Rh2AlIn (R-3m), 2 + 2 superlattice by r2SCAN → density 9.646 g/cm³, mean distance to the nearest neighbour 2.598 Å, lattice constant a 4.372 Å, lattice constant c 21.69 Å, mean distance from In to its 8 nearest neighbours 2.730 Å, mean distance from Al to its 8 nearest neighbours 2.650 Å
orthorhombic Ni2Pd2Au (Pmmn), m/n superlattice, m = 2, n = 2 by PBEsol → density 12.92 g/cm³, mean distance to the nearest neighbour 2.573 Å, lattice constant a 3.621 Å, lattice constant b 13.69 Å, lattice constant c 5.472 Å, mean distance from Ni to its 11 nearest neighbours 2.616 Å
triclinic ordered In0.5Ga0.5VO4 (P-1), m/n superlattice, m = 2, n = 2 by r2SCAN → density 5.482 g/cm³, mean distance to the nearest neighbour 1.820 Å, lattice constant a 4.611 Å, lattice constant b 5.605 Å, lattice constant c 9.749 Å, mean distance from In to its 6 nearest neighbours 2.169 Å
monoclinic HfTiWAl2Ga (P2/m), m/n superlattice, m = 2, n = 2 by r2SCAN → density 8.878 g/cm³, mean distance to the nearest neighbour 2.724 Å, lattice constant a 5.242 Å, lattice constant b 5.186 Å, lattice constant c 7.348 Å, β of the conventional cell 91.34 °
triclinic ordered Cu2Sn0.5Ge0.5S3 (P1), m/n superlattice, m = 2, n = 2 by PBEsol → density 4.706 g/cm³, mean distance to the nearest neighbour 2.269 Å, lattice constant a 6.494 Å, lattice constant b 6.499 Å, lattice constant c 12.49 Å, mean distance from Sn to its 4 nearest neighbours 2.454 Å
tetragonal TiCo2Rh (P4/mmm) by PBEsol → density 9.355 g/cm³, mean distance to the nearest neighbour 2.562 Å, lattice constant a 3.623 Å, lattice constant c 3.634 Å, mean distance from Rh to its 12 nearest neighbours 2.564 Å
orthorhombic Ta2Zn3Pt3 (Pmc2_1), m/n superlattice, m = 2, n = 2 by r2SCAN → density 15.30 g/cm³, mean distance to the nearest neighbour 2.653 Å, lattice constant a 9.126 Å, lattice constant b 5.499 Å, lattice constant c 4.944 Å, mean distance from Zn to its 12 nearest neighbours 2.796 Å
tetragonal barium hydride iodide (P4/nmm) by r2SCAN → density 5.026 g/cm³, mean distance to the nearest neighbour 3.001 Å, lattice constant a 4.738 Å, lattice constant c 7.808 Å, mean distance from H to its 4 nearest neighbours 2.724 Å; vs expt.: density = 4.8 g/cm³ (PbClF type, 298 K), a = 4.716, c = 7.752 Å (diffraction)
Nb2V2PdIn (Cmmm), 1 + 1 superlattice by r2SCAN → density 8.586 g/cm³, mean distance to the nearest neighbour 2.697 Å, lattice constant a 3.418 Å, lattice constant b 13.80 Å, lattice constant c 4.173 Å, mean distance from Nb to its 14 nearest neighbours 2.950 Å
orthorhombic CoNiSi2 (Pmn2_1), m/n superlattice, m = 2, n = 2 by r2SCAN → density 6.188 g/cm³, mean distance to the nearest neighbour 2.259 Å, lattice constant a 3.075 Å, lattice constant b 10.46 Å, lattice constant c 5.800 Å, mean distance from Ni to its 10 nearest neighbours 2.488 Å
Ba2MgCu3Sb2P2 (Pmm2), 1 + 1 superlattice by PBEsol → density 6.196 g/cm³, mean distance to the nearest neighbour 2.706 Å, lattice constant a 4.413 Å, lattice constant b 4.553 Å, lattice constant c 10.61 Å, mean distance from Sb to its 4 nearest neighbours 2.657 Å
tetragonal Ba2Cd (I4/mmm) by r2SCAN → density 4.528 g/cm³, mean distance to the nearest neighbour 3.630 Å, lattice constant a 4.284 Å, lattice constant c 15.47 Å, mean distance from Cd to its 8 nearest neighbours 3.630 Å; vs expt.: a = 4.272, c = 15.2 Å (diffraction)